DFT results

At the PET-OMat-S (machine-learned potential) level, hexagonal barium zirconium trisulfide (BaZrS$_{3}$) in P6$_{3}$/mmc, hexagonal (remark: without LO-TO splitting) shows a highest zone-center phonon frequency of 354 cm⁻¹. According to rigid-ion Morse (force field), θ-Al2O3 in C2/m (+3% biaxial strain in the (001) plane) (remark: without LO-TO splitting) has a highest zone-center phonon frequency of 904 cm⁻¹. Measurements on unstrained Al2O3 (corundum, R-3c) find a highest zone-centre phonon of 751 cm⁻¹ (ceramic, Raman backscattering). At the DFT (PBE) level, rhombohedral TaWCSi in R3m, rhombohedral (remark: without LO-TO splitting) shows a highest zone-center phonon frequency of 695 cm⁻¹. At the DFT (PBE) level, rhombohedral ordered Ga$_{0.5}$Al$_{0.5}$Sb in R3m, rhombohedral (+0.5% biaxial strain parallel to (0001)) (remark: without LO-TO splitting) shows a highest zone-center phonon frequency of 306 cm⁻¹.